compound, space group, method, RPA bulk modulus [GPa], lab value
Zn5Al2S8, "I-4m2, no. 119", the RPA on the bulk modulus (on r2SCAN's orbitals), 65.7, -
antiperovskite Sc3InN, "Pm-3m, no. 221", the RPA on the bulk modulus (on r2SCAN's orbitals), 113.1, -
rock-salt LaN, Fm-3m, the RPA on the bulk modulus (on r2SCAN's orbitals), 134.1, "bulk modulus = 135.5 GPa (powder, high-pressure XRD)"
YNiSi3, "Cmmm, no. 65", the RPA on the bulk modulus (on r2SCAN's orbitals), 126, -
InGa2AlO6, "P-1, no. 2", the RPA on the bulk modulus (on r2SCAN's orbitals), 174.1, -
Sr2GeS4, "P21/m, no. 11", the RPA on the bulk modulus (on r2SCAN's orbitals), 39.7, -
Ti3O, "P-31c, no. 163", the RPA on the bulk modulus (on r2SCAN's orbitals), 161, -
Ti2Si, "I4/mcm, no. 140", the RPA on the bulk modulus (on r2SCAN's orbitals), 144.5, -
AgMg2AlSe4, "I-42m, no. 121", the RPA on the bulk modulus (on r2SCAN's orbitals), 55, -
Hf3Zr2Ni2, "Cmmm, no. 65", the RPA on the bulk modulus (on r2SCAN's orbitals), 121, -
chalcopyrite CuGaTe2, -, the RPA on the bulk modulus (on r2SCAN's orbitals), 55, bulk modulus = 44 GPa (chalcopyrite)
ZnInAlO4, "Cmcm, no. 63", the RPA on the bulk modulus (on r2SCAN's orbitals), 175, -